{"compound": "SrTiO₃ (perovskite, 4 f.u. cell, 1 Nb in place of Ti, 1 N in place of O)", "system": "lowest-energy config. found, stress = 0, SG P1, pseudocubic a ≤ b ≤ c", "method": "PBEsol", "remark": "not checked against measurements", "lattice parameter a [Å]": 3.887, "length of lattice vector b [Å]": 3.887, "c [Å]": 4.010, "V_cell/Z [Å^3]": 60.60, "mean angle subtended at a shared anion by adjacent octahedral cations [degrees]": 168.8}
{"compound": "TaPd2", "space_group": "Immm", "system": "axes a < b < c", "lab value": "a = 2.896, b = 3.79, c = 8.397 Å (diffraction, on the paper's own axes)", "method": "r²SCAN", "lattice parameter a [Å]": 2.881, "length of lattice vector b [Å]": 3.833, "c [Å]": 8.448}
{"compound": "wurtzite-type ZnO with sodium substituted on 4.17% and boron on 4.17% of the cation sites", "system": "fully relaxed, single Zn₄₄Na₂B₂O₄₈ SQS", "method": "PBEsol", "remark": "not checked against measurements", "lattice parameter a [Å]": 3.207, "lattice parameter c [Å]": 5.186}
{"compound": "rhombohedral Sn₄P₃ (tetratin triphosphide)", "space_group": "R3̄m", "method": "r²SCAN", "lattice parameter a (hexagonal setting) [Å]": 3.986, "c-axis length of the hexagonal unit cell [Å]": 35.589}
{"compound": "wz-Al₀.₈₃Sc₀.₁₇N with a cation-site Y concentration of 12.5%", "system": "fully relaxed, single Al₃₄Sc₈Y₆N₄₈ SQS", "method": "HSE06", "remark": "not checked against measurements", "lattice parameter a [Å]": 3.281, "lattice parameter c [Å]": 5.041}
{"compound": "In-doped layered hexagonal AlN (8.33% of cation sites, layers held flat)", "system": "on a wurtzite-phase (0001) template at -2% epitaxial strain, single quasirandom Al₄₄In₄N₄₈ supercell", "method": "PBEsol", "remark": "not checked against measurements", "lattice parameter a [Å]": 3.083, "lattice parameter c [Å]": 4.659}
{"compound": "CsCl-type YAu", "lab value": "a = 3.559 Å (CsCl type, 298 K)", "method": "PBEsol", "lattice parameter a [Å]": 3.550}
{"compound": "W (wolfram)", "lab value": "a = 3.16 Å (bcc, pyrolytic deposit)", "method": "r²SCAN", "lattice parameter a [Å]": 3.169}